L21 InAu2Sm by DFT-PBE -> average volume per atom 22 Å3/atom; vs experiment: volume 21.19 Å³/atom (diffraction)
Mg3K2SiP4 in C222, #21 by DFT-r2SCAN -> average volume per atom 24 Å3/atom
alpha-AlNaO2 by r²SCAN+rVV10 -> average volume per atom 9 Å3/atom
RbTe in Pbam by r²SCAN+rVV10 -> average volume per atom 39 Å3/atom
B3AsO6 in C2, #5 by DFT-r2SCAN -> average volume per atom 11 Å3/atom
Li2Mn2OSe2 in I4/mmm by DFT-r2SCAN -> average volume per atom 16 Å3/atom
Hf2PS2 in P63/mmc, #194 by r²SCAN+rVV10 -> average volume per atom 21 Å3/atom
Na4LiI5 in Immm by r²SCAN+rVV10 -> average volume per atom 32 Å3/atom
KEuNb2O6 in Imm2 by DFT-r2SCAN -> average volume per atom 13 Å3/atom
PbSeS12 in Cm, #8 by DFT-PBE -> average volume per atom 34 Å3/atom
LaCo3 in R-3m by DFT-r2SCAN -> average volume per atom 16 Å3/atom
Ba5Se4 in I4/m by r²SCAN+rVV10 -> average volume per atom 40 Å3/atom
Ir2OsNb in P4/mmm, #123 by DFT-r2SCAN -> average volume per atom 15 Å3/atom
BiSrKF6 in P3, #143 by DFT-HSE06 -> average volume per atom 15 Å3/atom
Be(HF2)2 in I-42d by DFT-PBE -> average volume per atom 15 Å3/atom
cubic Na3SbSe4 by DFT-r2SCAN -> average volume per atom 26 Å3/atom; vs experiment: volume 26.38 Å³/atom (diffraction)